Computed values

## rhombohedral ordered RuGe0.75Si0.25 [R3], biaxial ε_∥ = -1%, (0001) plane
HSE06@PBE results
remark: doubtful: the step to a band edge, which was taken from another method's bands, may not hold here
calculated direct band gap: 0.362 eV

## trigonal CdAl2SiO6 [P-3m1]
DFT-LDA results
calculated direct band gap: 0.417 eV

## KAlHf2O6 [P4/mmm]
r²SCAN results
calculated direct band gap: 1.015 eV

## SiO2 [Pnma]
GGA-PBEsol results
calculated direct band gap: 5.649 eV
measured: SiO2 (P42/mnm): optical gap 8.75 eV (single crystal, 290 K, optical absorption threshold)

## WMoSe4, sheet
GGA-PBE results
calculated direct band gap: 1.554 eV

## SiGe [R3m], +0.8% biaxial strain in the (0001) plane
PBE0 results
calculated direct band gap: 1.653 eV

## monoclinic ordered In0.75Ga0.25P [Cm], ε_[001] = +1%, uniaxial
HSE06@PBE results
calculated direct band gap: 1.255 eV
measured: In0.75Ga0.25P (P63mc): band gap 1.6 eV (nanostructure, 10 K, photoluminescence assigned to band-to-band emission)

## trigonal Al2B2N3P [P3m1]
GW (G0W0 from PBE) results
calculated direct band gap: 2.488 eV

## trigonal KNaSeO4 [P-3m1]
optB88-vdW results
calculated direct band gap: 3.652 eV

## MoS3, sheet
HSE03 results
calculated direct band gap: 1.989 eV

## monoclinic GeSi2N4 [Pm], ε_[010] = -1.5%, uniaxial
GGA-PBEsol results
calculated direct band gap: 3.728 eV

## tetragonal Ca2TiGeN4 [I-4], biaxial ε_∥ = -1%, (001) plane
GGA-PBEsol results
calculated direct band gap: 2.958 eV

## monoclinic RbAlBr4 [P2_1/c]
GGA-PBEsol results
calculated direct band gap: 2.708 eV

## Al4SbAs3 [P-43m], +1.5% biaxial strain in the (001) plane
PBE0 results
calculated direct band gap: 1.996 eV

## tetragonal ordered Ge0.25Sn0.75O [P4mm]
PBE0 results
calculated direct band gap: 2.835 eV

## orthorhombic ordered PbZr0.5Ti0.5O3 [Amm2], -2.25% (001) biaxial strain, out-of-plane dimension fixed
r²SCAN results
calculated direct band gap: 2.693 eV

## hexagonal PbTe (lead(II) telluride) [P6_3/mmc]
B3LYP results
calculated direct band gap: 1.986 eV
measured: PbTe (rocksalt, Fm-3m): smallest direct gap 0.32 eV (300 K)

## orthorhombic KScTi2O6 [Amm2]
HSE03 results
calculated direct band gap: 4.218 eV

## sellaite (magnesium fluoride), -3.6% (001) biaxial strain, out-of-plane dimension fixed
GW (G0W0 from LDA) results
calculated direct band gap: 12.29 eV
measured: unstrained MgF2 (P42/mnm): band gap 12.2 eV

## CdV2O6 [Fm-3m]
HSEsol results
calculated direct band gap: 0.885 eV

## trigonal Li2SnN2 [P-3m1], uniaxial [0001] strain of +1.5%, laterally clamped
GGA-PBEsol results
calculated direct band gap: 2.164 eV

## SrTiO3 [R3m], on the lattice of BaTiO3
HSE results
calculated direct band gap: 4.508 eV
measured: unstrained SrTiO3 (Pm-3m): smallest direct gap 3.74 eV (photoelectrolysis quantum efficiency)

## orthorhombic Ga3PAsSb [Imm2], keeping the Al3PAsSb lattice
r²SCAN results
calculated direct band gap: 0.622 eV

## orthorhombic ordered Ge0.25Si0.75O2 [Pmmm], [001], [100] shear strain component = +2.25%
GW (G0W0 from PBE) results
calculated direct band gap: 6.630 eV

## Zn6STe5 [Cm], +2% biaxial strain in the (010) plane
HSE06@PBE results
calculated direct band gap: 1.364 eV

## AlN [Fm-3m]
HSE results
calculated direct band gap: 7.311 eV
measured: AlN (F-43m): smallest direct gap 5.93 eV (film, spectroscopic ellipsometry)

## rhombohedral GaBi3Al4O12 [R3]
r²SCAN results
calculated direct band gap: 3.136 eV

## ordered MoSe0.5Te1.5, sheet, +0.5% in-plane uniaxial strain perpendicular to the shortest lattice vector
r²SCAN results
calculated direct band gap: 1.335 eV

## orthorhombic ordered Sn0.5Si0.5O2 [Pmmm], 5 GPa
HSE06@PBE results
calculated direct band gap: 3.980 eV

## monoclinic GeSi2O6 [C2], biaxial ε_∥ = +1%, (001) plane
HSE06@PBE results
calculated direct band gap: 6.846 eV

## NaBr2F [P4/mmm]
PBEsol0 results
calculated direct band gap: 2.528 eV

## WS2 (tungsten disulphide), sheet, +1.6% in-plane biaxial strain
GGA-PBE results
calculated direct band gap: 1.613 eV